First-principles data

At the PBEsol barriers and modes in the five-frequency model level, Ta in Cu at 580 °C and −0.3 GPa (remark: positive pressure is hydrostatic tension) shows a log base 10 of the solute diffusivity in square centimeters per second of -13.69. According to HSE, La3AsS3 in C2 has a calculated Eg (direct) of 1.30 eV. At the VASP (PBEsol, Makov-Payne) level, VO3 (threefold site) adjacent to Y in HfO2 with Δμ(O) = −1.5 eV shows an optical trap depth E_opt for the first electron of 2.32 eV, a correlation energy U of the defect center of 0.713 eV and an Eb of 0.765 eV. According to r2SCAN+rVV10, Ti6Sn5 in P63/mmc has a D_calc of 6.97 g/cm³, an energy relative to the most stable decomposition products of -16 meV per atom, a cohesive energy of 4.70 eV atom⁻¹ and a density of states at the Fermi energy of 0.65 per eV per atom. At the r²SCAN level, InSn2TaO8 in C2/c shows a D_calc of 7.63 g/cm³, an energy relative to the most stable decomposition products of 37 meV per atom and a cohesive energy of 5.51 eV atom⁻¹. According to GGA-PBE, PtZn (110) in Pm-3m has a workfunction of 5.0 eV. According to r²SCAN, LaPt2Si2 (113) in P4/nmm has a surface energy per unit area of 1.4 J/m². At the r²SCAN level, InAlS3 in C2/m shows a D_calc of 3.64 g/cm³ and a cohesive energy of 3.97 eV atom⁻¹. According to r²SCAN, Si: the Si(001) surface with 1 Cl and 2 F added, and 1 Si removed, structure 6180ec has an E − E_start of -0.71 eV. In the lab, NiSe2 (pyrite, Pa-3) shows a density of 6.72 g/cm³ (powder, 298 K, pycnometry). According to r2SCAN+rVV10, NiSe2 in P-3m1 has a D_calc of 6.65 g/cm³, an energy relative to the most stable decomposition products of 5 meV per atom, a cohesive energy of 3.78 eV atom⁻¹ and a density of states at the Fermi energy of 0.43 per eV per atom. At the r²SCAN level, LaNi3 in R-3m shows a net magnetic moment μ of 0.1 Bohr magnetons per atom. According to r2SCAN+rVV10, rosiaite-type lead metaantimonate has a m*_DOS,e of 0.44 m_0, an electron effective mass in the lightest direction of 0.39 m_0, an electron effective mass in the heaviest direction of 0.60 m_0, a vertical energy gap from the conduction band edge to the next band up of 3.13 eV, a m*_DOS,h of 1.16 m_0 and a lowest hole effective mass in any crystal direction of 0.52 m_0. At the r2SCAN+rVV10 level, Cs3ScICl5 in P21/m shows a heat of formation of -2.3 eV atom⁻¹. According to our DFT code (r2SCAN), SnS with 50% SnSe, doped with 10^19.6 cm⁻³ Ag, grown at 650 °C with anion share 1 (remark: in holes, at the solubility limit) has a log10 of the doping limit in cm⁻³ of 20.38. At the r2SCAN+rVV10 level, Ba2CaF6 in P21/c shows a heat of formation of -4.2 eV atom⁻¹. According to r2SCAN+rVV10, PbZn4Sn3O12 in P1 has a heat of formation of -1.7 eV atom⁻¹. According to HSE, KSmMo2O8 in I-4 (remark: 4f levels left out) has a calculated Eg (direct) of 4.91 eV. According to r2SCAN+rVV10, K3TeCl in Pnma has a heat of formation of -1.6 eV atom⁻¹. At the r²SCAN level, TaMoS4 in Pmma shows a calculated electronic band gap of 0.2 eV. At the r²SCAN level, the (103) surface of LaRh2Si2 in I4/mmm shows a surface energy per unit area of 1.4 J/m². At the GGA-PBE level, rocksalt lanthanum monoxide in Fm-3m shows a net magnetic moment μ of 0.0 Bohr magnetons per atom. According to our DFT code (r2SCAN), GaAs:Zn ([Zn] = 10^19.3 cm⁻³, growth temperature 875 °C, anion share 0.5) (remark: in holes, at the solubility limit) has a log10 of the doping limit in cm⁻³ of 20.65. Experiment gives CdAl2Se4 (I-4) a volume of 25.20 Å³/atom (diffraction). At the r2SCAN+rVV10 level, cadmium aluminum selenide in I-42m shows a volume per atom of 25 Å³ per atom. At the r2SCAN+rVV10 level, KIrPtSb2 in I-4m2 shows a D_calc of 8.98 g/cm³, a cohesive energy of 4.40 eV atom⁻¹ and a density of states at the Fermi energy of 0.50 per eV per atom.